With DFT (PBEsol), we obtain for a (10-10) slab of zinc oxide (ZnO) (8.4 Å thick film) a VBM depth below vacuum of 5.82 eV. Experiment gives it an ionisation energy of 7.82 eV ((10-10) face).
With DFT (PBEsol), we obtain for the (010) surface of HfTa3 (Cmmm) (9.5 Å film) a DOS within ~0.2 eV of E_F of 1.554 states/eV per atom.
Calculations on orthorhombic lanthanum indate with DFT (PBEsol) yield an a-axis lattice constant of 5.947 Å, a b-axis length of 8.219 Å, a c-axis lattice parameter of 5.701 Å, a density of 7.192 g cm⁻³, an average nearest-neighbor distance ⟨d_NN⟩ of 2.206 Å and an avg. distance from In to its 6 NNs of 2.173 Å. Measurements on it find a = 5.941, b = 8.219, c = 5.725 Å (orthorhombic perovskite, single crystal, Pnma setting, on the paper's own axes).
Calculations on a sheet of WMoS4 (Cm) (1 layer) with r2SCAN+rVV10 yield a theoretical direct band gap of 1.926 eV. Measurements on bulk WMoS4 (alloy, P63/mmc) find a smallest direct gap of 1.85 eV (photoluminescence).
With PET-OMat-S (machine-learned potential), we obtain for Hf substituting for Ti in tetragonal SrTiO3 (I4/mcm) (1 in 8) a ΔE_sub of -1.14 eV.
Calculations on orthorhombic MgGeN2 (Pna21) with DFT (PBEsol) yield a formation energy of -0.71 eV per atom.
With DFT (PBE), we obtain for Pb on the Sb site (Pb_Sb) (site 1 of 2) in a sheet of Bi2Sb2S3Te3 (substituted fraction x = 1/4) an a-axis lattice constant of 4.185 Å, a b-axis length of 7.297 Å, a height difference Δz between the highest and lowest atoms of 7.350 Å, a mean dopant–neighbour distance over the 6 closest atoms of 3.073 Å and a relative variation of the area per atom of 0.298 %.
With EAM (force field), we obtain for intermetallic Co2FeAl(110) (P4/mmm) (6.1 Å thick film) a surface formation energy of 1.68 J m-2.
Calculations on Bi2P2S3 (C2/m) with DFT (PBE) (remark: doubtful: the cells may differ in a second way, such as a distortion that only some of them made, so their differences needn't come from the stated change) yield a DOS within ~0.4 eV of E_F of 0.298 states/eV per atom.
Calculations on a neutral Al vacancy defect (Vac_Al) in ScAlCTe (R3m) (28-atom supercell, elemental reference states) with DFT (PBEsol) yield an energy of formation of 3.38 eV.
Calculations on the (110) surface of zinc-blende InSb (F-43m) (14.1 Å film) with DFT (PBE) yield an E_vac − E_CBM of 4.11 eV. As measured, it has an electron affinity of 4.59 eV (single crystal, (110) face, photoelectric threshold minus gap).
Calculations on γ-iron orthosilicate with DFT (PBE) yield an a-axis lattice constant of 8.253 Å. Measurements on it find a = 8.231 Å (ahrensite).
With PBE+D3(BJ), we obtain for a neutral Te-on-Bi antisite (site 2 of 3) in a sheet of Bi3SbSe2Te4 (20-atom cell) (remark: doubtful) a work function φ of 4.70 eV.
With DFT (PBE), we obtain for TiSiC2 (P63mc) an a-axis lattice constant of 3.237 Å and a c-axis lattice parameter of 10.41 Å.
With DFT (PBE), we obtain for the (110) surface of CdO (F-43m) (7.3 Å film) a theoretical direct band gap of 0.659 eV. Experimentally, bulk CdO (Fm-3m) has a smallest direct gap of 2.2 eV.
Calculations on β-GaCo(110) (12.2 Å thick film) with LDA (VWN) yield a DOS within ~0.2 eV of E_F of 0.598 states/eV per atom.
Calculations on Fe2Co6PdPtNi6 (I4mm) with DFT (PBE) yield a density of 9.961 g cm⁻³, an average nearest-neighbor distance ⟨d_NN⟩ of 2.511 Å, an a-axis lattice constant of 5.108 Å, a c-axis lattice parameter of 14.30 Å, an avg. distance from Pt to its 12 NNs of 2.569 Å and an avg. distance from Pd to its 12 NNs of 2.574 Å.
Calculations on Al6As4SbP (Cm) with r2SCAN meta-GGA (remark: doubtful: it includes the strain energy of another functional's geometry) yield a formation energy of -0.57 eV per atom.
Calculations on a neutral Zr-on-Ge antisite defect (Zr_Ge) (site 2 of 2) in HfZrGe2O8 (I-4m2) (36 atoms/cell) with DFT (PBEsol) yield an average outward relaxation of the first-neighbor shell around the defect of 0.150 Å and a largest displacement of a host atom of 0.159 Å.
With r2SCAN+D3(BJ)-ATM, we obtain for a neutral F interstitial defect (F_i) in silicon diselenide (SiSe2) (Ibam) (Se-rich limit, 36-atom supercell) (remark: doubtful: it includes the strain energy of another functional's geometry) an energy of formation of -1.69 eV.
Calculations on Sn4S3Se5 (Pm) with r2SCAN+D3(BJ) yield a direction-averaged hole mass m_h (harmonic mean) of 0.726 m_0.
Calculations on zirconium germanate (ZrGeO4) (P21/c) with DFT (PBEsol) yield a transverse acoustic velocity v_T in polycrystalline form of 4.303 km/s and a Debye temperature from elastic wave velocities of 658.8 K.
Calculations on As substituting for C in In2CO (P-6m2) (1 in 8) with DFT (PBEsol) yield an a-axis lattice constant of 3.917 Å, a c-axis lattice parameter of 4.820 Å, a mean dopant–neighbour distance over the 5 closest atoms of 2.559 Å and a volume change per atom of 4.399 %.
With DFT (PBE), we obtain for Sr2PH (P3m1) (remark: doubtful: it includes the strain energy of another functional's geometry) a formation energy of -0.79 eV per atom.
With DFT (PBEsol), we obtain for CdZn3Se3Te (Cm) a formation energy of -0.53 eV per atom.
Calculations on ZrSnS4 (P2/m) with optB88-vdW yield an atomic volume of 23.2 Å^3/atom.
Calculations on a neutral Na vacancy defect (Vac_Na) in sodium oxide (Na2O) (Fm-3m) (48 atoms/cell) with r2SCAN+rVV10 yield a total spin magnetic moment of the cell of 1 μ_B and a maximum local spin moment of 0.151 μ_B.
Calculations on manganese ditelluride (MnTe2) (Fd-3m) with DFT (PBE) yield a total magnetic moment per atom of 0.99 μB/atom.
With DFT (PBEsol), we obtain for HfIr3 (Pm-3m) a formation energy of -0.81 eV per atom.
Calculations on GeSi3 (P2/m) with PET-OMAD-S (machine-learned potential) yield a formation energy of 0.01 eV per atom.
Calculations on the (11-20) surface of CaZrO3 (P3m1) (7.1 Å film) with DFT-LDA yield a surface formation energy of 1.16 J m-2.
Calculations on gallium arsenide (GaAs) with DFT (PBE) yield an a-axis lattice constant of 5.748 Å, a density of 5.060 g cm⁻³, an average nearest-neighbor distance ⟨d_NN⟩ of 2.489 Å and an avg. distance from Ga to its 4 NNs of 2.489 Å. In experiments on it, a = 5.65 Å (unstrained) and the density is 5.32 g/cm³ (cubic, 298 K).